| Crystal | Symmetry | System | Method | Remark | Result | lab value |
|---|---|---|---|---|---|---|
| TaTi₃Si₄ | Pmmm | uniaxial strain ε = -3% along [001] | DFT-PBEsol | - | DOS within ~0.2 eV of EF 0.615 states/eV per atom; strain energy 6.423 meV per atom; longitudinal stress in uniaxial tension (+) or compression (−) -4.525 GPa | - |
| ZnS | P63mc | +1% biaxial strain in the (0001) plane | DFT-PBEsol | - | cell length a 3.827 Å; c-axis length 49.17 Å; crystal density 4.152 g/cm^3; mean nearest-neighbour distance 2.324 Å; minimum first-shell coordination distance d_min of S 2.322 Å; first-shell S bond distance (max.) 2.334 Å | unstrained ZnS (16-layer polytype, P63mc): a = 3.82, c = 50.08 Å (diffraction); unstrained ZnS (phase not stated): density = 4.079 g/cm³ (300 K) |
| rock-salt hafnium carbide | Fm3̄m | - | DFT-PBEsol | - | average volume per atom 12.2 Å³ per atom | - |
| Si4GeC3 | P-43m | -2% biaxial strain in the (001) plane | DFT-PBE | - | average volume per atom 12.5 Å³ per atom | - |
| WMo₂ReS₈ | P6̄m2 | - | PBE+D3(BJ) | - | formation energy from the elements -0.85 eV atom⁻¹ | - |
| SnGeSi₁₀ | Cm | biaxial ε∥ = +1.2%, (001) plane | SevenNet-0 (machine-learned potential) | - | average volume per atom 21.9 Å³ per atom | - |
| layered perovskite potassium tetrafluoronickelate(II) | - | biaxial ε∥ = +2.4%, (001) plane | DFT-PBEsol | - | cell length a 4.101 Å; c-axis length 12.76 Å; crystal density 3.294 g/cm^3; mean nearest-neighbour distance 2.169 Å; minimum first-shell coordination distance d_min of F 1.970 Å; first-shell F bond distance (max.) 2.051 Å | unstrained K2NiF4 (I4/mmm): a = 4.006, c = 13.076 Å (diffraction) |
| Na₆BiSbO₈ | P2 | biaxial ε∥ = -1.5%, (100) plane | DFT-PBEsol | - | average volume per atom 12.4 Å³ per atom | - |
| Ge₂Sc₂Te₅ | P3̄m1 | - | DFT-HSE06 | - | computed Eg^dir 1.130 eV | - |
| CeTiO₂S | P4/mmm | - | DFT-PBE | - | magnetic moment 0.24 μB per atom | - |
| sodium niobate (NaNbO₃) | Amm2 | - | DFT-r2SCAN | - | computed Eg^dir 3.511 eV | NaNbO3 (Pbcm): smallest direct gap = 4.45 eV (295 K, spectroscopic ellipsometry) |
| LiMnF₃ | R3̄ | (112̄0) plane strained biaxially by -1.5%, remaining dimensions unchanged | PET-OMat-S (machine-learned potential) | - | strain energy 2.133 meV per atom; mean in-plane stress σ∥ (positive = tensile) -2.019 GPa | - |
| AlYO₃ | P3m1 | - | DFT (LDA) | - | harmonic average of the effective mass of holes over crystal directions 1.303 m0 | - |
| ordered In₀.₅Sc₀.₅N | P3m1 | at a pressure of 6 GPa | DFT-PBEsol | without LO-TO splitting | highest phonon wavenumber at q = 0 (without LO–TO splitting) 577 cm^-1 | - |
| YSc₂InN₄ | R3m | - | DFT-PBE | - | formation energy from the elements -1.27 eV atom⁻¹ | - |
| ordered Hf₀.₅Zr₀.₅Ta₁.₅Nb₀.₅C₃ | Cm | uniaxial strain ε = +2.25% along [001] | DFT-r2SCAN | - | DOS within ~0.4 eV of EF 0.290 states/eV per atom; strain energy 8.709 meV per atom; longitudinal stress in uniaxial tension (+) or compression (−) 10.61 GPa | - |